First-principles data

Within optB88-vdW, TiSnSe4 (P2/m) (constrained to the ZrSnSe4 lattice) is found to have a D(E_F) of 0.334 states/eV per atom.
Within DFT-PBE, AgCrZrS4 (P2/m) (constrained to the AgCrZrSe4 lattice) is found to have a highest spin magnetic moment among all atomic sites of 2.754 Bohr magnetons.
h-BN ([1-100] axis strained uniaxially by +1%) was studied in rev-vdW-DF2, where its energy relative to the unstrained structure equals 2.239 meV/atom and its uniaxial stress σ (positive in tension) equals 8.242 GPa.
Sr2TiNbO6 (P4/mmm) (external pressure of 2 GPa) was studied in DFT-PBE, where its electronic density of states near the Fermi level (within about 0.2 eV) equals 0.199 states/eV per atom.
Within LAK, L21 FeCo2Si (+1% biaxial strain parallel to (001)) is found to have a magnetic moment per atom of 1.5 μB per atom. As measured, unstrained FeCo2Si (L2_1, Fm-3m) has a saturation moment per atom of 1.5 μB (ordered bulk samples).
Within PET-MAD-S 1.6 (machine-learned potential), Ti2AgCu (P4mm) is found to have a formation enthalpy of -0.1 eV atom⁻¹.
Within PET-OMat-S (machine-learned potential), Ag2CuSn (P3m1) is found to have a volume per atom of 19 Å³/atom.
Within HSE06@PBE, GaAlO3 (R3m) is found to have a computed band-gap energy of 3.6 eV. When GaAlO3 (alloy, R-3c) is measured, the band gap is 6.45 eV (film, XPS energy-loss onset).